Calculated properties

In the lab, PdTa2Se6 (C2/m) shows a band gap of 0 eV (a metal, no gap). Calculations on PdTa2Se6 (space group C2/m) with LDA yield a calculated band gap of 0.00 eV.
With TASK, we obtain for monoclinic C12H8AgN5O3 (space group C2) (under 3 GPa) a calculated band gap of 2.04 eV.
With PBEsol, we obtain for Ta$_{4}$CoW$_{5}$ (space group #123) (at the lattice parameters of Ta$_{4}$NbW$_{5}$) a calculated band gap of 0.00 eV.
Calculations on PuTl3 (space group Pm-3m) with r2SCAN+SOC yield a calculated band gap of 0.00 eV.
Calculations on UCo$_{2}$Ni$_{2}$Sn (space group #44) with HSE06 yield a calculated band gap of 0.00 eV.
Calculations on HgAl2O4 (space group P-42m) with PBEsol+D3 yield a calculated band gap of 1.50 eV.
Calculations on Hf$_{2}$Ni$_{12}$Si$_{7}$ (space group #147) with HSE06 yield a calculated band gap of 0.00 eV.
Calculations on CoAu$_{2}$CuBi$_{2}$ (space group #12) with PBEsol yield a calculated band gap of 0.00 eV.
With LDA, we obtain for BaSiO$_{3}$ (barium metasilicate) (space group #19) (+1.2% (001) biaxial strain) a calculated band gap of 4.47 eV.
With WC, we obtain for AgCNSe (space group #58) (+1.2% (010) biaxial strain) a calculated band gap of 2.09 eV.
Calculations on Sr$_{2}$Sc$_{2}$O$_{5}$ (space group #123) (-2.25% (100) biaxial strain) with mBJ yield a calculated band gap of 4.17 eV.
When NbS2 (2H, P63/mmc) at ambient pressure is measured, the band gap is 0 eV (a metal, no gap). With HSEsol, we obtain for 3R-NbS2 (space group R3m) (at 4 GPa) a calculated band gap of 0.00 eV.